Calculated properties

Task: estimate the r2SCAN result for Si replacing Ge in stannite ZnCu2GeTe4 (1 out of 4).
Answer: a 6.020 Å, lattice parameter c 11.94 Å, mean dopant-site bond length (CN = 4) 2.568 Å and relative change in volume per atom -0.583 %

Q: What does HSE06 give for a neutral Ca vacancy defect in orthorhombic IrCa2O4 (No. 65) (28-atom supercell)?
A: The density of electronic states g(E) within roughly 0.4 eV on either side of the Fermi level is 0.307 states/eV per atom.

Q: What does BLYP give for Pb replacing Sn in trigonal Sn2CuNi (No. 164) (1 out of 18) (remark: doubtful: it includes the strain energy of another functional's geometry)?
A: The ΔE_sub is 0.3 eV.

Q: What does r2SCAN+SOC give for the (010) surface plane of orthorhombic Zr4HfCN4 (No. 44) (4.6 Å slab)?
A: The calculated energy gap is 0.0 eV.

Q: What does r2SCAN give for the (0001) surface plane of rhombohedral AlAg6 (No. 148) (7.0 Å slab)?
A: The WF is 4.6 eV.

Q: What does HSE03 give for the (110) surface plane of tetragonal Nb5Se4 (No. 87) (7.0 Å slab)?
A: The calculated energy gap is 0.0 eV.
In the lab, bulk Nb5Se4 (I4/m) shows a band gap of 0 eV (a metal, no gap).

Task: estimate the LDA result for rhombohedral ordered GeS0.2Se0.6Te0.2 (No. 160) (remark: doubtful: it includes the strain energy of another functional's geometry).
Answer: formation energy from the elements -0.2 eV per atom

Task: estimate the PBEsol result for Mg replacing Zn in tetragonal ZnCoBa2N (No. 123) (1 out of 6).
Answer: density of electronic states g(E) within roughly 0.4 eV on either side of the Fermi level 0.612 states/eV per atom

Task: estimate the SOGGA result for Ir substituting for Te in α-TeO2 (P41212) (1 in 8).
Answer: total magnetization of the cell 1 μ_B and largest atomic spin magnetic moment 0.579 μ_B

Q: What does r2SCAN give for P substituting for As in Cu9SbAs2S12 (I-42m) (1 in 4)?
A: The ΔE_sub is -0.5 eV.

Task: estimate the r2SCAN+D3(BJ)-ATM result for orthorhombic AlCuCa (No. 62).
Answer: formation energy from the elements -0.3 eV per atom

Task: estimate the PBEsol result for a slab cut parallel to the (11-20) plane of Zn2HgS3 (approximately 8 Å thick, indexed in the unit cell of the ordered structure).
Answer: calculated direct gap E_g,dir 1.634 eV

Q: What does optPBE-vdW give for Ag replacing Pd in tetragonal CuAuPdSc (No. 119) (1 out of 8) (remark: doubtful: it includes the strain energy of another functional's geometry)?
A: The ΔE_sub is 1.2 eV.

Q: What does PBEsol give for Ni replacing W in cubic WO3 (tungsten trioxide) (No. 221) (1 out of 8) (remark: doubtful: the cell isn't fully relaxed)?
A: The total magnetization of the cell is 1.926 μ_B and the largest atomic spin magnetic moment is 0.274 μ_B.

Q: What does r2SCAN give for cubic PbIrNb (No. 216)?
A: The calculated energy gap is 1.0 eV.

Q: What does HSE06 give for the (001) surface plane of orthorhombic AgCs2Cl (No. 63) (19.5 Å slab) (remark: doubtful: it includes the strain energy of another functional's geometry)?
A: The E_surf is 0.2 J/m2.

Q: What does SevenNet-l3i5 (machine-learned potential) give for Mg2AgGaSeS3 (Cm)?
A: The formation energy from the elements is -0.9 eV per atom.

Task: estimate the r2SCAN+D3(BJ) result for Hf2Zr2S7Se (Cm).
Answer: hole conductivity effective mass (directional harmonic mean) 0.489 m_e

Task: estimate the TPSSh result for neutral Sb on the As site (site 2 of 2) in tetragonal In6P2As3Sb (No. 115) (24-atom supercell).
Answer: calculated max. energy gap near E_F 0.361 eV and calculated occupied-unoccupied gap 0.361 eV

Task: estimate the PBEsol result for cubic VCsCl6 (No. 216).
Answer: isotropic shear modulus μ (Hill approximation) 1.93 GPa, Young's modulus E in the Hill approximation 5.23 GPa, single-crystal elastic constant C11 7.50 GPa, single-crystal elastic constant C12 5.07 GPa and single-crystal elastic constant C44 2.64 GPa

Task: estimate the r2SCAN result for the (10-10) surface of Ti3Ir2Zn3 (P-62m) (6.0 Å film).
Answer: average nearest-neighbor distance ⟨d_NN⟩ 2.527 Å, geometric slab thickness excluding atomic radii 4.330 Å and smallest interatomic separation 2.462 Å

Q: What does HSE06 give for Ag replacing Mg in cubic Pt6Mg2B (No. 225) (1 out of 8)?
A: The ΔE_sub is 2.8 eV.

Q: What does HISS give for Hf replacing Ti in cubic Cu4PtTi (No. 216) (1 out of 4)?
A: The density of electronic states g(E) within roughly 0.4 eV on either side of the Fermi level is 0.300 states/eV per atom.

Task: estimate the PBEsol result for the (11-20) surface of CsScS2 (R3m) (13.4 Å film).
Answer: IP 3.9 eV